Computed values

According to DFT-r2SCAN, orthorhombic Ga2Sc4YSrSi2S2 (No. 59) has a bulk modulus of 84 GPa. At the DFT-r2SCAN level, TiCoSb (P-62m) shows a bulk modulus of 141 GPa. According to DFT-r2SCAN, monoclinic FeMnSi2 (No. 4) has a bulk modulus of 192 GPa. According to DFT-r2SCAN, La2AcNi6B6C3 (Immm) has a bulk modulus of 169 GPa. According to r2SCAN+rVV10, tetragonal RuScBa2AsO3 (No. 129) has a bulk modulus of 100 GPa. According to DFT-r2SCAN, Fe3Ni5Si (P4/mmm) has a bulk modulus of 190 GPa. At the DFT-r2SCAN level, cubic HfCaN2 (No. 227) shows a bulk modulus of 185 GPa. At the DFT-r2SCAN level, Ba2Y2O5 (C2/m) shows a bulk modulus of 107 GPa. At the r2SCAN+rVV10 level, tetragonal Ga2In2Pt3Cs (No. 99) shows a bulk modulus of 26 GPa. According to DFT-r2SCAN, BaNbTcO7 (R-3) has a bulk modulus of 67 GPa. According to DFT-PBEsol, cubic CdAuMg (No. 216) has a bulk modulus of 69 GPa. At the DFT-r2SCAN level, rhombohedral Zn2GeO4 shows a bulk modulus of 122 GPa. In the lab, Zn2GeO4 (R-3) shows a bulk modulus of 117.8 GPa (powder, 295 K, synchrotron X-ray diffraction in a diamond anvil cell). At the r2SCAN+rVV10 level, monoclinic CrGa16Ni7S32 (No. 12) shows a bulk modulus of 46 GPa. At the DFT-r2SCAN level, tetragonal CdMn5Sb3 (No. 129) shows a bulk modulus of 63 GPa. According to r2SCAN+D3, hexagonal OsI3 (No. 193) has a bulk modulus of 17 GPa. According to r2SCAN+U, monoclinic MoTeO6 (No. 7) has a bulk modulus of 81 GPa.